crystal  space group  case  theory  remark  result  measured
SnCuY3S7  P63  (0001) in-plane biaxial strain of +1%  PBEsol  without LO-TO splitting  highest Γ-point phonon frequency 394 1/cm  -
Nb2Ta  C2/m  -  PBEsol+DMFT  -  largest local d moment surviving at long times in the paramagnet 0.128 μB; largest instantaneous d-shell magnetic moment 1.734 μB; QP mass enhancement 1.074  -
PbSe2  I4/mcm  +0.75% uniaxial strain along [100]  PBEsol  -  E(ε) − E(0) 0.161 meV per atom; axial stress under uniaxial loading (tensile positive) 0.263 GPa  -
Co4P4Se3S  R3  -  PET-OMat-S+D3(BJ) (machine-learned potential)  -  compression modulus 155 GPa  -
CdGa2SnO6  P-3m1  -  SevenNet-l3i5+D3(BJ) (machine-learned potential)  -  shear modulus (VRH average) 41.18 GPa; VRH-averaged elastic modulus E 108.1 GPa; C11 233.7 GPa; C12 113.4 GPa; C13 81.14 GPa; C33 72.05 GPa  -
Al2GaAs3  P3m1  (10-10)-plane biaxial strain: +2%, cell clamped out of plane  PET-MAD-S 1.6 (machine-learned potential)  -  E(ε) − E(0) 9.167 meV per atom; average in-plane normal stress (+ tensile, − compressive) 3.050 GPa  -
Co2CsP2  I4/mmm  -  HSE06  -  formation energy per atom -0.35 eV per atom  -
GaZnBa  P63/mmc  -  AM05  -  near-Fermi-level density of states (DOS, window half-width ≈ 0.2 eV) 0.866 states/eV per atom  -
PdNb  P4/mmm  -  r2SCAN  -  compression modulus 207 GPa  -
Cu3SbS2Te2  Cmm2  -  r2SCAN  -  near-Fermi-level density of states (DOS, window half-width ≈ 0.2 eV) 0.244 states/eV per atom  -
TiScN2  R-3m  -  PBEsol  -  volume 10.1 Å³/atom  -
VWNbO9  P3m1  -  HSE06  -  near-Fermi-level density of states (DOS, window half-width ≈ 0.4 eV) 0.151 states/eV per atom; DOS spin polarization near EF -99.26 %; highest spin moment of any atom 0.594 μB  -
Mn2SrBa2O8  R-3m  (0001) in-plane biaxial strain of +1.5%  r2SCAN  -  volume 15.4 Å³/atom  -
Be2KCsBr6  Cm  (100) in-plane biaxial strain of -0.75%  PBEsol+D3(BJ)  -  E(ε) − E(0) 0.548 meV per atom; average in-plane normal stress (+ tensile, − compressive) -0.412 GPa  -
Ir6Ge2Si  P-6  -  MACE-MPA-0 (machine-learned potential)  -  lowest optical phonon frequency at Γ (imaginary shown as negative) -53.30 1/cm  -
MoNiCuAl  F-43m  -  LDA  -  near-Fermi-level density of states (DOS, window half-width ≈ 0.2 eV) 1.314 states/eV per atom; average Fermi velocity 2.121 10⁵ m/s; highest spin moment of any atom 0.000 μB  -
Al2Co6Zr3Y  R3m  -  PBEsol  -  volume 14.3 Å³/atom  -
Mn2ScSi2  I4/mmm  -  HSE06  -  near-Fermi-level density of states (DOS, window half-width ≈ 0.4 eV) 0.281 states/eV per atom; DOS spin polarization near EF -26.44 %; highest spin moment of any atom 3.997 μB  -
InF  I4/mmm  -  r²SCAN+rVV10  -  lowest optical phonon frequency at Γ (imaginary shown as negative) -65.56 1/cm  -
Mo4Ru3Al  P4/mmm  -  SCAN+rVV10  -  near-Fermi-level density of states (DOS, window half-width ≈ 0.2 eV) 0.817 states/eV per atom  -
Al3BN2P2  P-4m2  -  MS2  doubtful  harmonic mean of the directional hole effective masses 0.458 m0  -
orthorhombic tridymite (SiO2)  C2221  -2% strain applied along the [001] axis  PBEsol  -  volume 15.0 Å³/atom  unstrained SiO2 (C2221): volume = 15.08 Å³/atom (diffraction)
ZnW2O4  Fd-3m  (111) in-plane biaxial strain of -1.5%  PBEsol  -  near-Fermi-level density of states (DOS, window half-width ≈ 0.4 eV) 0.397 states/eV per atom; E(ε) − E(0) 1.628 meV per atom; average in-plane normal stress (+ tensile, − compressive) -1.462 GPa  -
CuRuTa2  Cmmm  -  GAM  -  formation energy per atom 0.00 eV per atom  -
Cu2Ga2Se3S  C2  -  r²SCAN+rVV10  -  computed energy gap 0.77 eV  CuGaS0.5Se1.5 (alloy, I-42d): optical gap = 1.67 eV (absorption)
Ti6Nb2Pd3Pt  I4mm  -  PBEsol  -  volume 15.7 Å³/atom  -
TaNiGa  I4mm  -  MACE-MPA-0 (machine-learned potential)  -  volume 14.2 Å³/atom  -
ScBSe3  R-3c  -  PBEsol  -  formation energy per atom -0.76 eV per atom  -
Tl3SrBa2S3Cl3  Cm  -  r²SCAN+rVV10  -  Sr–neighbour distance averaged over the 6 closest atoms 2.941 Å; Ba–neighbour distance averaged over the 6 closest atoms 3.095 Å  -
AgYGe2S4  P2/m  -  TM  -  harmonic mean of the directional hole effective masses 0.251 m0  -
Hf3VN4  Pmmm  -  r²SCAN+rVV10  -  near-Fermi-level density of states (DOS, window half-width ≈ 0.2 eV) 0.235 states/eV per atom; DOS spin polarization near EF -14.86 %; highest spin moment of any atom 1.946 μB  -
Ag4PtCu  C2/m  -  PET-MAD-S 1.6 (machine-learned potential)  -  lowest optical phonon frequency at Γ (imaginary shown as negative) 73.74 1/cm  -